Calculated properties

## Al<sub>3</sub>P<sub>2</sub>As (P-4m2), at a pressure of 4 GPa
DD-RSH-CAM results
calculated direct gap E<sub>g</sub>,dir: 2.130 eV

## In<sub>3</sub>Ga<sub>2</sub>Al<sub>2</sub>Sb<sub>7</sub> (I-4m2)
r²SCAN results
cell volume per atom: 32 Å3/atom

## AlB<sub>2</sub>N<sub>3</sub> (I-4m2), (001)-plane biaxial strain: +0.5%
GGA-PBEsol results
softest optical mode frequency at q = 0 (negative if unstable): 331.5 1/cm
κ<sub>l</sub>,avg (300 K): 180.2 W m⁻¹ K⁻¹
basal-plane (⊥ c) lattice thermal conductivity at T = 300 K: 208.0 W m⁻¹ K⁻¹
isotropic average of the lattice thermal conductivity tensor at 300 K in the absence of isotopic disorder: 192.7 W m⁻¹ K⁻¹

## Ga2LuAlS6 (R3)
DD-RSH-CAM results
calculated direct gap E<sub>g</sub>,dir: 2.347 eV

## AlGa<sub>2</sub>AsO<sub>7</sub> (Cm)
SevenNet-0 (machine-learned potential) results
cell volume per atom: 12 Å3/atom

## Sn<sub>3</sub>Ge<sub>3</sub>Se<sub>2</sub>Te<sub>4</sub> (Cm), at a pressure of 3 GPa
r2SCAN+rVV10 results
softest optical mode frequency at q = 0 (negative if unstable): 46.69 1/cm

## Na<sub>2</sub>AgCl<sub>3</sub> (Immm), (001)-plane biaxial strain: -2%
r²SCAN results
cell volume per atom: 21 Å3/atom

## CdZn<sub>3</sub>S<sub>4</sub> (Amm2)
GGA-PBEsol results
remark: without LO-TO splitting
highest optical phonon frequency at Γ: 331 1/cm

## SrMgNBr (R-3m)
LDA results
softest optical mode frequency at q = 0 (negative if unstable): 45.44 1/cm

## BaSrW<sub>2</sub>O<sub>8</sub> (I-4)
DD-r2SCANH results
calculated band gap E<sub>g</sub>: 7.7 eV

## antiperovskite tetramanganese nitride (Pm-3m)
r²SCAN results
cell volume per atom: 13 Å3/atom
experimental value: volume 11.57 Å³/atom (diffraction)

## WC-type ZrSe (P-6m2)
r2SCAN-L results
cell volume per atom: 20 Å3/atom

## Ti<sub>6</sub>AlSb<sub>2</sub> (P-62m)
r2SCAN-L results
remark: doubtful: it includes the strain energy of another functional's geometry
formation enthalpy: -0.4 eV atom⁻¹

## SrRu<sub>2</sub>O<sub>6</sub> (P-31m), (0001)-plane biaxial strain: -3%
LDA results
softest optical mode frequency at q = 0 (negative if unstable): 105.0 1/cm

## C (Fd-3m), +1.2% uniaxial strain along [111]
r²SCAN results
cell volume per atom: 6 Å3/atom
experimental value: unstrained C (Fd-3m): volume 5.67 Å³/atom (293 K, diffraction)

## CoNi3 (R-3m)
PET-OMat-S (machine-learned potential) results
incompressibility: 198 GPa